Simulation summary

[GGA-PBEsol] Sn3TiS4Se4 (space group C2/m): average volume per atom = 23.7 Å³/atom
[CHGNet 0.3.0 (machine-learned potential)] GaInPSb (space group Pmm2) (remark: doubtful: it relaxed to a cell whose proportions differ from the given one's by over 8%): average volume per atom = 27.4 Å³/atom
[GGA-PBE] Al2W3Ta3C4 (space group P-3m1): average volume per atom = 13.0 Å³/atom
[PET-OMat-S (machine-learned potential)] CuPtNi (space group P3m1): average volume per atom = 13.0 Å³/atom
[GGA-PBEsol] LiCo4PBi2 (space group P4/mmm): average volume per atom = 18.9 Å³/atom
[GGA-PBEsol] trirutile Ta2MgO6: average volume per atom = 11.4 Å³/atom; vs experimental value: volume 11.38 Å³/atom (diffraction)
[GFN1-xTB (tight binding)] B6N5P (space group Cm), +1% equibiaxial strain in (010): average volume per atom = 7.0 Å³/atom
[GGA-PBEsol] magnesite (MgCO3) (space group R-3c), at 5 GPa: average volume per atom = 8.9 Å³/atom; vs experimental value: MgCO3 (R-3c) at ambient pressure: volume 9.32 Å³/atom (diffraction)
[GGA-PBEsol] Ga2InN3 (space group P3m1): average volume per atom = 12.7 Å³/atom
[GGA-PBEsol] BaZrPb2Se7 (space group Imma): average volume per atom = 30.4 Å³/atom
[MACE-MPA-0 (machine-learned potential)] Cu2H2OS (space group Pm): average volume per atom = 12.0 Å³/atom
[DFT-LDA] Ga2TeSe (space group R3m): average volume per atom = 26.1 Å³/atom
[PET-OMat-S+D3(BJ) (machine-learned potential)] BiSb3Te6 (space group R3m), -1.2% axial strain in the [1-100] direction: average volume per atom = 32.3 Å³/atom
[r²SCAN] Mo2WN3 (space group Cmc21), +1.5% equibiaxial strain in (001): average volume per atom = 10.3 Å³/atom
[GGA-PBEsol] Ti2ZrHfGe4Si4 (space group C2), +2.4% axial strain in the [100] direction: average volume per atom = 16.0 Å³/atom
[r²SCAN] Mo2Ti2ZrHfN6 (space group Pm), +2% equibiaxial strain in (001): average volume per atom = 10.8 Å³/atom
[GGA-PBE] TiNb2Ta2C5 (space group Cm), -2.4% equibiaxial strain in (010): average volume per atom = 10.7 Å³/atom
[PET-OMat-S (machine-learned potential)] Al3CoIr4 (space group P3m1): average volume per atom = 13.9 Å³/atom
[MACE-MPA-0 (machine-learned potential)] Pb3Ba (space group Pm-3m): average volume per atom = 34.4 Å³/atom
[GGA-PBEsol] Mo4W2TaAl (space group R-3m): average volume per atom = 15.6 Å³/atom
[vdW-DF-C09] tetragonal SnO: average volume per atom = 17.6 Å³/atom; vs experimental value: volume 18.13 Å³/atom (296 K, diffraction)
[GGA-PBE] Sn4CoMn (space group I422) (remark: not the ground state): average volume per atom = 19.5 Å³/atom
[SevenNet-l3i5 (machine-learned potential)] AlNiIrRu (space group R3m): average volume per atom = 13.4 Å³/atom
[GGA-PBEsol] MnP (space group Pnma): average volume per atom = 11.5 Å³/atom; vs experimental value: volume 12.34 Å³/atom (diffraction)
[PBE+D3(BJ)] GePbCSn (space group P-4m2), -1.6% equibiaxial strain in (001): average volume per atom = 23.6 Å³/atom
[DFT-LDA] B2NP (space group R3m): average volume per atom = 8.6 Å³/atom
[EAM (force field)] Al2NiTa (space group I-4m2), -3% axial strain in the [001] direction (remark: doubtful: it relaxed to a cell whose proportions differ from the given one's by over 8%): average volume per atom = 15.2 Å³/atom
[r²SCAN] Ni4Pd2PtMn (space group P4mm): average volume per atom = 12.8 Å³/atom
[PET-MAD-S 1.6 (machine-learned potential)] gamma-P3N5, -1.2% axial strain in the [001] direction: average volume per atom = 9.3 Å³/atom; vs experimental value: unstrained P3N5 (Imm2): volume 9.25 Å³/atom (diffraction)
[GGA-PBE] Pt2Fe9Ge (space group Cmmm): average volume per atom = 12.7 Å³/atom
[DFT-LDA] Ge3Si3N8 (space group P-6): average volume per atom = 11.2 Å³/atom
[PET-OMat-S+D3(BJ) (machine-learned potential)] Cd6ZnS7 (space group I-4m2), -3% biaxial strain in the (110) plane: average volume per atom = 23.8 Å³/atom